Computed values

1. NaBiOTe (P4/nmm): DFT-PBEsol mean atomic volume 22.0 Å3/atom
2. rock-salt CsCl (Fm-3m, no. 225), +2% [110] uniaxial strain: PET-OMAD-S (machine-learned potential) mean atomic volume 41.1 Å3/atom; vs observed: unstrained CsCl (Fm-3m): volume = 43.24 Å³/atom (diffraction)
3. ferroelectric orthorhombic ZrO2, -1% biaxial strain parallel to (001): rigid-ion Morse (force field) mean atomic volume 11.3 Å3/atom; vs observed: unstrained ZrO2 (Pca21): volume = 11.28 Å³/atom (diffraction)
4. monoclinic NiPtO4 (C2/m, no. 12), -2% biaxial strain parallel to (100): rev-vdW-DF2 mean atomic volume 10.8 Å3/atom
5. trigonal AgNaCl2 (P-3m1, no. 164): DFT-PBEsol mean atomic volume 21.0 Å3/atom
6. trigonal Ni5CoO6 (P-3m1, no. 164), +1.2% biaxial strain parallel to (0001): PET-OMat-S (machine-learned potential) mean atomic volume 9.6 Å3/atom
7. orthorhombic CoFeB (Fmmm, no. 69): SCAN mean atomic volume 8.7 Å3/atom
8. B2 FeCo (Pm-3m, no. 221): DFT-PBE mean atomic volume 11.5 Å3/atom; vs observed: volume = 11.66 Å³/atom (diffraction)